formula & symmetry & system & experiment & method & remark & calculated bandgap [eV] \\
\hline
HfSiC2 & R3m & - & - & GLLB-SC & - & 2.42 \\
zinc-blende SnC & F-43m & - & - & PBE0@PBE & - & 2.07 \\
2H-WTe$_{2}$ & P6$_{3}$/mmc, No. 194 & 2D sheet, 1 layer thick & WTe2 (6-layer polytype, Pmn21): band gap 0.03 eV (film, doped, 2 layers, 10 K, ARPES) & LDA & - & 1.12 \\
InGaS3 & Cc & - & InGaS3 (P61): band gap 2.73 eV (imaging spectroscopic ellipsometry) & HSE06@PBE & - & 2.31 \\
Ta$_{2}$O$_{5}$ & Cmmm, No. 65 & (010) surface, 13.1 Å slab & bulk Ta2O5 (phase not stated): band gap 4.0 eV & r²SCAN & - & 1.38 \\
fluorite-type MgF$_{2}$ & - & - & MgF2 (P42/mnm): band gap 12.4 eV (reflectance) & GW (G0W0@PBE) & - & 10.41 \\
CuZnS2 & Pmc21 & (010) surface, 13.0 Å film & - & PBE+D3 & - & 0.00 \\
Cd$_{8}$Se$_{3}$STe$_{4}$ & P3m1, No. 156 & - & - & GGA-PBEsol & doubtful: the gap is so narrow that the bands may be crossed or inverted & 0.12 \\
ZrOS & P2$_{1}$3, No. 198 & (001) surface, 11.5 Å slab & - & HSE06@PBE & - & 3.24 \\
Mn$_{4}$V$_{3}$TiB$_{4}$ & Amm2, No. 38 & - & - & GGA-PBEsol & - & 0.00 \\
InHg & R-3m, No. 166 & (11-20) surface, 9.3 Å slab & bulk InHg (R-3m): band gap 0 eV (a metal, no gap) & GGA-PBE & - & 0.00 \\
AgCu3O2 & R-3m & - & - & HSE & - & 1.86 \\
InAl2P2As & P3m1 & (11-20) surface, 4.0 Å film & - & GGA-PBEsol & - & 1.93 \\
GeBiSbTe₄ & Pm & - & GeBiSbTe4 (trigonal, R-3m): band gap 0.2 eV & HSE06@PBE & doubtful: the step to a band edge, which was taken from another method's bands, may not hold here & 0.43 \\
tetragonal WO3 & P4/ncc & (100) surface, 13.1 Å film & bulk WO3 (P21/c): band gap 2.7 eV & HSE & - & 2.32 \\
β-BeO & - & - & BeO (P63mc): band gap 10.4 eV & PBE+D3 & - & 7.23 \\